Calculated properties

Calculations on NbVRu2 (P4/mmm) with r2SCAN yield a formation energy of -0.31 eV per atom.
With rev-vdW-DF2, we obtain for HgO (#15) (remark: doubtful) a hole mass (harmonic mean over directions) of 1.088 m_e.
With BEEF-vdW, we obtain for the (001) surface of CsYbI3 (Pnma) (8.3 Å film) (remark: 4f levels left out) an electron affinity of 2.45 eV.
With HSE06, we obtain for Lu substituting for Sc in ScZrSnC (P-3m1) (1 in 8) a substitution energy of 0.34 eV.
Calculations on a (010)-oriented surface of AlGa<sub>3</sub>As<sub>2</sub>Sb<sub>2</sub> (#8) (10.5 Å thin film) with r2SCAN+SOC (remark: doubtful: it includes the strain energy of another functional's geometry) yield a surface energy of 0.58 J/m².
Calculations on a neutral native Pt interstitial in Pt<sub>3</sub>RhSr<sub>2</sub>Si<sub>4</sub> (#115) (30-atom simulation cell, with respect to the elemental phases) with PBEsol yield a formation energy of 1.84 eV.
Calculations on Sn<sub>2</sub>Au<sub>5</sub>Pd<sub>3</sub>Sr<sub>4</sub>Ge<sub>6</sub> (#42) with r2SCAN yield a formation energy of -0.60 eV per atom.
With PBEsol, we obtain for AlInV2O8 (C2/m) a mean electronic relative permittivity of 4.178 and a long-wavelength refractive index (mean over directions) of 2.044.
With PBEsol, we obtain for FeF<sub>2</sub> (#12) (remark: not the ground state) a volume of 12.3 Å³ per atom. Experimentally, FeF2 (P42/mnm) has a volume of 12.17 Å³/atom (diffraction).
With PET-OMAD-S (machine-learned potential), we obtain for a (11-20)-oriented surface of IrLa<sub>2</sub>Ca (#166) (8.3 Å thin film) a surface energy of 0.75 J/m².
With GW (G0W0@PBEsol), we obtain for Pb<sub>2</sub>MgS<sub>3</sub> (#164) a computed smallest direct gap of 1.186 eV.
Calculations on the (110) surface of AgBSe2 (I-42d) (10.0 Å film) with r2SCAN+D3(BJ)-ATM yield an ionization energy of 5.63 eV.
With r2SCAN, we obtain for a La dopant on a Sr site (site 1 of 2) in CoFe<sub>2</sub>Sr<sub>3</sub>O<sub>9</sub> (#164) (1-in-9 replacement) a lattice constant a of 5.395 Å, a lattice constant c of 6.611 Å, a mean distance from the doped site to its 12 nearest neighbours of 2.657 Å and a change in volume per atom of 0.444 %.
With LDA, we obtain for a W dopant on a Nb site in Au<sub>2</sub>Nb (#139) (1-in-9 replacement) a density of states within about 0.4 eV of the Fermi level of 0.676 states/eV per atom.
With HISS, we obtain for LaScO3 (P-6m2) a computed smallest direct gap of 4.085 eV. Experiment gives LaScO3 (Pnma) a band gap of 6.0 eV (onset of optical conductivity).
Calculations on a sheet of PtSn<sub>2</sub>S<sub>6</sub> (#12) (2 ML) with r2SCAN+D3(BJ)-ATM yield an electron affinity of 4.88 eV.
With HSE06, we obtain for a (0001) film of MnIr2Al4 (about 13 Å thick (on the ordered crystal's own axes), with Sn for the outermost Al) (remark: doubtful) a work function of 4.49 eV.
Calculations on a (10-11)-oriented surface of In<sub>4</sub>CuPt<sub>2</sub> (#166) (3.7 Å thin film) with r2SCAN yield a work function of 4.02 eV.
With PET-MAD-S 1.6 (machine-learned potential), we obtain for a neutral La vacancy defect (site 2 of 2) in La<sub>6</sub>P<sub>5</sub>S (#12) (36-atom simulation cell, with respect to the elemental phases) a formation energy of 5.44 eV.
Calculations on a sheet of TiHf<sub>2</sub>S<sub>4</sub>Se<sub>2</sub> with LDA yield an ionization energy of 5.96 eV.
Calculations on neutral antisite Ca on the Mg sublattice in Cu<sub>2</sub>Mg<sub>2</sub>Ca (#139) (25-atom simulation cell, with respect to the elemental phases) with PBEsol yield a formation energy of 0.42 eV.
Calculations on a (001)-oriented surface of Hf<sub>4</sub>S (#13) (8.6 Å thin film) with LDA yield a density of states within about 0.2 eV of the Fermi level of 1.214 states/eV per atom.
Calculations on a sheet of Hf<sub>5</sub>SSe<sub>9</sub> (#8) (1L) with r2SCAN+D3(BJ) yield an ionization energy of 5.96 eV.
Calculations on an Ir dopant on a Nb site (6-fold site) in hexagonal perovskite Nb<sub>4</sub>Ba<sub>5</sub>O<sub>15</sub> (1-in-4 replacement) with r2SCAN (remark: doubtful) yield a substitution energy of 8.22 eV.
Calculations on a (001)-oriented surface of SnNbHf (#139) (7.6 Å thin film) with r2SCAN+rVV10 (remark: doubtful: it includes the strain energy of another functional's geometry) yield a surface energy of 1.35 J/m².
Calculations on a (10-10)-oriented surface of Ga<sub>2</sub>Cu<sub>3</sub>Y (#194) (7.1 Å thin film) with PBEsol yield a work function of 4.30 eV.
Calculations on a La dopant on a Zr site in ZrS (#129) (1-in-16 replacement) with PBEsol yield a substitution energy of -0.37 eV.
With HISS, we obtain for FeMn<sub>2</sub>Ge (#216) a magnetic moment of 2.28 μB per atom.
Calculations on a neutral Mg-on-Al antisite in MgInAl (I4mm) (27-atom cell) with HSE06 yield a density of states within about 0.4 eV of the Fermi level of 0.384 states/eV per atom.
Calculations on a (101)-oriented surface of Ti<sub>5</sub>Sb<sub>3</sub> (#140) (12.0 Å thin film) with r2SCAN yield a surface energy of 0.95 J/m².
With r2SCAN, we obtain for a Sb dopant on an Ir site in IrCs<sub>2</sub>Cl<sub>4</sub>Br<sub>2</sub> (#139) (1-in-4 replacement) a density of states within about 0.4 eV of the Fermi level of 0.502 states/eV per atom, a spin polarisation near the Fermi level of -37.29 %, a net spin moment of the cell of 2 μB and a largest spin moment on one atom of 0.417 μB.
With r2SCAN, we obtain for a neutral Zr-on-Pd antisite (site 3 of 4) in Hf2ZrPd9 (P4/mmm) (24-atom cell) (remark: doubtful: the average over energy may be far from the value at the Fermi level itself, and can even change the other way) a density of states within about 0.4 eV of the Fermi level of 0.371 states/eV per atom.